First-principles data

Q: What does DFT-PBE give for monoclinic Cr₂F₅ (chromium(II,III) fluoride) [C2/c, monoclinic]?
A: The maximum spin magnetic moment on a single atom is 3.613 μB.
In the lab, it shows an ordered moment of 2.66 μB (for Cr, 2 K, neutron powder diffraction).

Task: estimate the DFT-PBE result for monoclinic Al₂O₃ (alumina) [C2/m, monoclinic] (on the lattice of Ga2O3) (remark: without LO-TO splitting).
Answer: highest-frequency Γ mode without LO–TO splitting 697 cm-1
When unstrained Al2O3 (corundum, R-3c) is measured, the highest zone-centre phonon is 751 cm⁻¹ (ceramic, Raman backscattering).

Task: estimate the DFT (r2SCAN) result for KBiZr2O6 [I-42m] (remark: doubtful).
Answer: unit cell dimension c 8.394 angstrom

Q: What does DFT-PBE give for O3-NaScO₂ [R3̄m, rhombohedral] (+1.5% biaxial strain in the (0001) plane)?
A: The computed direct gap Eg,dir is 4.606 eV.

Q: What does DFT (LDA) give for rhombohedral ordered In₀.₂Ga₀.₆Al₀.₂P [R3m, rhombohedral]?
A: The computed E_gap is 1.05 eV.

Task: estimate the DFT-PBEsol result for cubic AgCu₂In [F4̄3m, cubic].
Answer: DOS within ~0.2 eV of EF 0.268 states/eV per atom, Fermi-surface average of vF 12.81 10⁵ m/s, elastic constant C11 116.7 GPa, elastic constant C12 124.1 GPa and elastic constant C44 47.12 GPa

Q: What does DFT-PBE give for orthorhombic KCu₂VSe₄ [Ama2, orthorhombic] (-1% biaxial strain in the (100) plane)?
A: The hole effective mass mh* harmonically averaged over directions is 0.912 m₀, the E_strain is 0.934 meV atom⁻¹ and the mean in-plane stress σ∥ (positive = tensile) is -0.513 GPa.

Task: estimate the DFT-PBE result for orthorhombic LaYTe₆ [Amm2, orthorhombic] (+1.6% biaxial strain in the (001) plane) (remark: doubtful).
Answer: DOS within ~0.2 eV of EF 0.304 states/eV per atom

Q: What does GW (G0W0@PBEsol) give for 4H-SiC [P63mc] (+2.4% biaxial strain in the (0001) plane)?
A: The computed direct gap Eg,dir is 4.171 eV.
Measurements on unstrained SiC (cubic, F-43m) find a smallest direct gap of 6.0 eV (300 K).

Task: estimate the DFT-PBE result for monoclinic Cd₄CuGaO₆ [P2/m, monoclinic] (remark: doubtful).
Answer: DOS within ~0.4 eV of EF 0.190 states/eV per atom

Task: estimate the rev-vdW-DF2 result for GeBi2Sb2Te7 [P-3m1] (+3% uniaxial strain along [11-20]) (remark: doubtful: the gap is so narrow that the bands may be crossed or inverted).
Answer: computed E_gap 0.12 eV

Task: estimate the DFT-PBEsol result for cubic ordered Cd₀.₅Hg₀.₅S [F4̄3m, cubic].
Answer: formation energy per atom -0.43 eV/atom